Simulation summary

At the r²SCAN+D3(BJ) level, As2Se3 [C2/m, #12] (under uniaxial strain of -0.5% in the [010] direction) shows a lattice parameter along the a axis of 13.66 Å, a cell length b of 3.712 Å, a lattice constant c of 9.513 Å, a D_calc of 5.344 g cm⁻³, an average nearest-neighbor distance ⟨d_NN⟩ of 2.478 Å and a minimum first-shell coordination distance d_min of As of 2.415 Å. As measured, As2Se3 (C2/m) has a = 13.37, b = 3.73, c = 9.31 Å (powder, diffraction, on the paper's own axes). As measured, unstrained As2Se3 (amorphous) has a density of 4.56 g/cm³. At the PBEsol level, SrMoO4 [R-3m, #166] (lattice parameters set to SrUO4 values) shows a lowest ω_opt(Γ) (< 0 if imaginary) of -376.4 cm⁻¹. At the HSE06 level, ZrPd4Pt4 [Cm, #8] shows a V/N of 15.4 Å3/atom. At the PET-OMAD-S (machine-learned potential) level, Y2PtIn [P4/mmm, #123] (remark: without LO-TO splitting) shows a maximum zone-center phonon frequency (no LO-TO splitting) of 170 cm⁻¹. According to LDA, ScB4N5 [I-4m2, #119] has a computed electronic band gap of 0.00 eV. According to SevenNet-l3i5 (machine-learned potential), W3Cr [Fm-3m, #225] has a formation enthalpy of 0.07 eV atom⁻¹. At the MACE-MPA-0 (machine-learned potential) level, Ta4NiAl [I422, #97] (remark: without LO-TO splitting) shows a maximum zone-center phonon frequency (no LO-TO splitting) of 362 cm⁻¹. At the HSE06 level, CsRb2ReO4 [I-4, #82] shows a V/N of 22.7 Å3/atom. According to HSE06, NiCu4 [I4/m] (-1.2% biaxial strain in the (001) plane) (remark: without LO-TO splitting) has a maximum zone-center phonon frequency (no LO-TO splitting) of 236 cm⁻¹. According to LMBJ, SrSF6 [C2, #5] (lattice parameters set to BaSF6 values) has a computed electronic band gap of 6.48 eV. According to r²SCAN, Zr6PtSb2 [P-62m, #189] ((11-20) plane strained biaxially by +3.6%, remaining dimensions unchanged) has a computed electronic band gap of 0.00 eV. At the r²SCAN level, LaZn5P [P4/mmm, #123] (lattice parameters set to LaPd5P values) shows an average nearest-neighbor distance ⟨d_NN⟩ of 2.600 Å and a Zn-site bond distance averaged over the first neighbor shell of 2.870 Å. At the PET-OMAD-S (machine-learned potential) level, Zr2NbVW2 [C2/m, #12] shows a V/N of 18.0 Å3/atom. At the r²SCAN+SOC level, FrRb2I2Br [Cm, #8] (remark: doubtful: it includes the strain energy of another functional's geometry) shows a formation enthalpy of -1.90 eV atom⁻¹. According to HSE06, alpha-NbPd3 ((110) plane strained biaxially by -1.5%, remaining dimensions unchanged) has a computed electronic band gap of 0.00 eV. According to LAK, V4N2AsSb [P-6m2] (on the lattice of Ti4N2AsSb) has a DOS within ~0.2 eV of E_F of 0.981 states/eV per atom.